When ZrPtGe (No. 189) is calculated with DFT-PBEsol (remark: without LO-TO splitting), the highest optical phonon frequency at Γ is 252 cm-1.

When 1T-TaS2 (+3.6% uniaxial strain along [11-20]) is calculated with r2SCAN+D3(BJ) (remark: without LO-TO splitting), the highest optical phonon frequency at Γ is 376 cm-1. In experiments on unstrained TaS2 (2H, P63/mmc), the highest zone-centre phonon is 400 cm⁻¹ (Raman spectroscopy).